AM05 predicts that MgGaAl [Imma] has a computed energy band gap of 0.00 eV.
LDA predicts that PdCu4 [I4/m] has an average volume per atom of 11.7 Å^3/atom. In experiments on PdCu4 (P42/m), the volume is 12.44 Å³/atom (diffraction).
PET-OMat-S (machine-learned potential) predicts that Ge3Si [P-4m2] (under 8 GPa) has a lattice thermal conductivity at 300 K, averaged over x, y and z of 51.53 W m⁻¹ K⁻¹, a lattice thermal conductivity κ⊥ (normal to c) at 300 K of 52.91 W m⁻¹ K⁻¹, a lattice thermal conductivity parallel to c (300 K) of 48.76 W m⁻¹ K⁻¹ and an orientation-averaged phonon thermal conductivity at 300 K for isotopically pure material of 58.33 W m⁻¹ K⁻¹.
r²SCAN gives Ga3AlP2As2 [Fmm2] a static relative permittivity of 11.6.